Calculated properties

YbNi4Zn [F-43m] by HSE06 (remark: doubtful) -> total magnetic moment per atom 0.24 μB per atom
Sr2CuRuFe2Si4 [C222] by r2SCAN+rVV10 -> density of electronic states g(E) within roughly 0.2 eV on either side of the Fermi level 0.527 states/eV per atom, spin polarisation in the vicinity of the Fermi level -24.03 %, largest single-site spin moment (m_max) 2.504 μB
Ga4Te3Se3 [P1], at 2 GPa by PBEsol -> min. optical phonon freq. at Γ (imag. as negative) 42.37 cm^-1
ordered Sc0.25Ga0.5Al0.25N [Amm2], -0.75% strain applied along the [100] axis by DD-RSH-CAM -> computed VBM–CBM gap 4.02 eV
WC-type NbN [P-6m2], -2% biaxial strain in the (10-10) plane by HSE06 -> density of electronic states g(E) within roughly 0.2 eV on either side of the Fermi level 0.039 states/eV per atom
InGa3P2As2 [Amm2] by r²SCAN -> computed VBM–CBM gap 0.95 eV
B3 beryllium monosulfide by PET-MAD-S 1.6 (machine-learned potential) -> mean atomic volume 14.4 Å^3/atom
SrMgHgN2 [I4mm] by MACE-MPA-0 (machine-learned potential) (remark: without LO-TO splitting) -> top zone-centre optical mode 616 cm^-1
Mg2Zn3CdSe6 [P1] by r²SCAN -> longitudinal sound velocity v_l (polycrystalline) 4.300 km/s, aggregate shear-wave velocity V_S 2.157 km/s, elastic Debye temperature θ_D 246.7 K
ScInS2 [R3m], -3.6% biaxial strain in the (0001) plane by SG4 -> mean atomic volume 20.2 Å^3/atom
MnZn2CoSe4 [P-42m], +1.5% strain applied along the [001] axis by HSE03 -> total magnetic moment per atom 1.00 μB per atom
Cs2MoF5 [P4/mmm] by LDA (remark: not the ground state) -> largest single-site spin moment (m_max) 2.519 μB
BaAg2SiTe2SSe [Cm] by r²SCAN -> formation energy per atom -0.80 eV/atom
MnAl5 [P-62m] by vdW-DF3-opt1 -> bulk modulus B_0 117 GPa
ordered Hf0.75Ti0.25S2 [R-3m] by LDA (remark: doubtful: the cell and its end members may not have kept one structure) -> alloy formation enthalpy from the Fd-3m parent compounds TiS2 and HfS2 9.893 meV/atom
Ru2PtNi [Pmm2] by PBEsol -> density of electronic states g(E) within roughly 0.2 eV on either side of the Fermi level 1.032 states/eV per atom, Fermi velocity averaged over the Fermi surface 3.649 10⁵ m/s, isotropic shear modulus μ (Hill approximation) 162.5 GPa, Hill-averaged Young's modulus 413.0 GPa, Drude ħω_p (rms average over x, y and z) 6.083 eV, ⟨ρλ⟩ (orientational average) 6.221 10⁻¹⁶ Ω m²
ordered YAl0.5Ga0.5O2S [I4mm] by r2SCAN+rVV10 -> mean atomic volume 14.9 Å^3/atom
Al2SbBi [I-42d] by PBEsol -> computed VBM–CBM gap 0.55 eV
La2AsTe [P4/mmm] by N12 -> formation energy per atom -1.48 eV/atom
CaO [Pm-3m] by PBEsol (remark: without LO-TO splitting) -> top zone-centre optical mode 140 cm^-1; vs experimental value: CaO (Fm-3m): highest zone-centre phonon 295 cm⁻¹ (infrared dielectric response)
InGa2P3 [P63mc] by PET-OMAD-S (machine-learned potential) -> mean atomic volume 21.9 Å^3/atom
TaF4 [I4/mmm], -3% biaxial strain in the (001) plane, other dimensions held by HSE06+D3(BJ) -> computed VBM–CBM gap 0.00 eV
Fe3Pt3Sb2As [P-6] by PET-OMat-S (machine-learned potential) -> mean atomic volume 17.9 Å^3/atom
Ba2HgCu [R3m] by LDA (remark: doubtful: it includes the strain energy of another functional's geometry) -> formation energy per atom -0.22 eV/atom
Rb4AuBr2Cl [P2/m] by r²SCAN (remark: doubtful) -> direction-averaged hole mass m_h (harmonic mean) 2.360 m_e
ordered Mg0.6Zn0.4Se0.4Te0.6 [Imm2] by TASK -> conduction-band effective mass 0.27 m_e
Al3NP2 [P3m1], at p = 20 GPa by HSE06 -> computed lowest direct bandgap 0.957 eV
BeAl2Se4 [I-4] by PET-OMat-S (machine-learned potential) -> formation energy per atom -0.84 eV/atom
RhNi2Co3 [P4/mmm] by vdW-DF-cx (remark: doubtful: it includes the strain energy of another functional's geometry) -> formation energy per atom 0.07 eV/atom
ordered Rb0.5Cs0.5ZnAs [P-3m1] by HSE06 -> elastic Debye temperature θ_D 233.7 K
caesium nitrate [Pmmn], (100) biaxial strain, ε = +1% by r²SCAN -> energy relative to the unstrained structure 0.537 meV/atom, avg. in-plane stress (+ = tension) 0.480 GPa
ordered Si2.5Ge0.5C2 [I-4] by PET-MAD-S 1.6 (machine-learned potential) -> bulk modulus B_0 178 GPa